* trigonal NbSi5C6 in P3m1, #156, +1.6% biaxial strain in the (0001) plane: PET-OMat-S (machine-learned potential) mean atomic volume 11.4 A^3/atom
* PbSnSSe in Pmm2, -1.5% biaxial strain in the (001) plane: DFT-LDA mean atomic volume 25.0 A^3/atom
* Au4CuIn2Sn in Pmm2, at 8 GPa: r2SCAN meta-GGA mean atomic volume 18.5 A^3/atom
* Mg5ZnO6 in C2/m, -1.2% biaxial strain in the (001) plane: rigid-ion Morse (force field) mean atomic volume 9.3 A^3/atom
* BaSrTi2O6 in Amm2, -1.5% uniaxial strain along [010]: DFT (PBE) mean atomic volume 13.0 A^3/atom
* Fe7Co5Ni2 in Cmmm: PET-OMat-S (machine-learned potential) mean atomic volume 11.5 A^3/atom
* Bi3SbS3Te3 in R3m, +1% uniaxial strain along [1-100]: PBE+D3(BJ) mean atomic volume 28.8 A^3/atom
* baddeleyite-type titanium dioxide, at 7.5 GPa: SevenNet-l3i5 (machine-learned potential) mean atomic volume 9.5 A^3/atom [experimental value: TiO2 (P21/c) at ambient pressure: volume = 8.68 Å³/atom (diffraction)]
* trigonal Al2Co in P-3m1, #164, no spin: r2SCAN meta-GGA mean atomic volume 13.3 A^3/atom
* Al2Cu in P-3m1, -1% biaxial strain in the (0001) plane: DFT-LDA mean atomic volume 13.7 A^3/atom [experimental value: unstrained Al2Cu (I4/mcm): volume = 14.96 Å³/atom (diffraction)]
* rock-salt indium nitride: DFT (PBE) mean atomic volume 13.3 A^3/atom [experimental value: InN (P63mc): volume = 15.39 Å³/atom (diffraction)]
* AgInS2 in P3m1: DFT (PBEsol) mean atomic volume 24.1 A^3/atom [experimental value: AgInS2 (R-3m): volume = 19.76 Å³/atom (diffraction)]
* tetragonal Al2PtRh in P4/mmm, #123, -1.5% biaxial strain in the (001) plane: PET-MAD-S 1.6 (machine-learned potential) mean atomic volume 13.8 A^3/atom
* tetragonal ordered In0.5Ga0.5P0.5As0.5 in P-4m2, #115, -1.2% biaxial strain in the (110) plane: PET-OMat-S (machine-learned potential) mean atomic volume 24.7 A^3/atom
* delta′-niobium nitride in P63/mmc, #194, started as NiAs type: DFT (PBE) mean atomic volume 10.9 A^3/atom [experimental value: volume = 10.55 Å³/atom (diffraction)]
* double perovskite NiMnHo2O6: PBE+U mean atomic volume 11.1 A^3/atom
* trigonal MoNbN2 in P-3m1, #164, +2.4% biaxial strain in the (10-10) plane: DFT (PBE) mean atomic volume 10.8 A^3/atom
* tetragonal NbTiN2 in P4/mmm, #123, -1% uniaxial strain along [100]: DFT (PBE) mean atomic volume 10.2 A^3/atom
* monoclinic Ag3Ni2Co in Cm, #8: DFT (PBEsol) mean atomic volume 13.8 A^3/atom
* monoclinic ordered Ga0.75Al0.125In0.125P in Pm, #6, +0.8% uniaxial strain along [010]: DFT (PBE) mean atomic volume 21.6 A^3/atom
* trigonal ordered Mg0.25Hg0.375Zn0.375S in P3m1, #156, -2% biaxial strain in the (0001) plane: MACE-MPA-0 (machine-learned potential) mean atomic volume 22.8 A^3/atom
* defect chalcopyrite zinc indium selenide: MACE-MPA-0 (machine-learned potential) mean atomic volume 28.6 A^3/atom [experimental value: volume = 26.60 Å³/atom (diffraction)]
* wurtzite boron nitride: PET-OMat-S (machine-learned potential) mean atomic volume 6.0 A^3/atom [experimental value: BN (F-43m): volume = 5.91 Å³/atom (diffraction)]
* SnGe2O6 in C2/c, +0.5% biaxial strain in the (001) plane: rigid-ion Morse (force field) mean atomic volume 13.8 A^3/atom
* TiNiSi in P-62m: RPBE mean atomic volume 13.6 A^3/atom [experimental value: TiNiSi (Pnma): volume = 13.19 Å³/atom (diffraction)]
* bixbyite scandium oxide: DFT (PBE) mean atomic volume 12.2 A^3/atom [experimental value: volume = 11.89 Å³/atom (296 K, diffraction)]
* Nb3Mo2CN4 in Amm2: RPBE mean atomic volume 10.8 A^3/atom
* L10 PdMn: MACE-MPA-0 (machine-learned potential) (remark: not the ground state; doubtful: it relaxed to a cell whose proportions differ from the given one's by over 8%) mean atomic volume 15.2 A^3/atom [experimental value: volume = 14.84 Å³/atom (diffraction)]
* rhombohedral ordered InP0.5As0.25Sb0.25 in R3m, #160: MACE-MPA-0+D3(BJ) (machine-learned potential) mean atomic volume 28.6 A^3/atom
* tetragonal ZnEuSi2 in I41/amd, #141: PBE+U mean atomic volume 19.8 A^3/atom
* wurtzite magnesium sulfide: PET-MAD-S 1.6 (machine-learned potential) mean atomic volume 22.7 A^3/atom [experimental value: MgS (Fm-3m): volume = 17.61 Å³/atom (diffraction)]
* cubic perovskite NbSrO3 in Pm-3m, #221, at 5 GPa: DFT (PBE) mean atomic volume 13.0 A^3/atom [experimental value: NbSrO3 (Pnma) at ambient pressure: volume = 13.07 Å³/atom (diffraction)]